Computed values

compound; space group; method; result; measured
Hf2Ge; I4/mcm; DFT-PBE; density of states within about 0.2 eV of the Fermi energy 0.396 states/eV per atom; -
MgO; Fm-3m; PET-OMat-S+D3(BJ) (machine-learned potential); "longitudinal wave speed c_L in a polycrystal 9.554 km/s; transverse acoustic velocity v_T in polycrystalline form 5.967 km/s; elastic-constant Debye temperature T_D 929.5 K"; longitudinal speed of sound 9.67 km/s (rock salt, 300 K, Hill average of single-crystal constants, ultrasonic pulse), transverse speed of sound 6.05 km/s (Voigt-Reuss-Hill average of measured elastic constants), Debye temperature 946 K (calorimetric, low-temperature limit)
CuAu-ordered GaAlN2; P-4m2; BLYP; calculated minimum direct band gap 3.151 eV; -
GaAl2P2Sb; Cm; HSE06@PBE; calculated minimum direct band gap 1.400 eV; -
antifluorite Na2Se; -; PET-MAD-S 1.6 (machine-learned potential); "average lattice thermal conductivity at 300 K 4.716 W/(m·K); average lattice thermal conductivity of the isotopically pure crystal at 300 K 4.775 W/(m·K)"; -
ordered Al0.5In0.5N; R-3m; PET-OMat-S+D3(BJ) (machine-learned potential); E_form -0.50 eV atom⁻¹; -
CsLaS2; R-3m; PET-OMAD-S (machine-learned potential); bulk elastic modulus 39 GPa; -
GaAl3N4; I-42m; GLLB-SC; calculated minimum direct band gap 5.474 eV; GaAl3N4 (alloy, P63mc): band gap 5.2 eV (film, doped, 295 K, photoluminescence)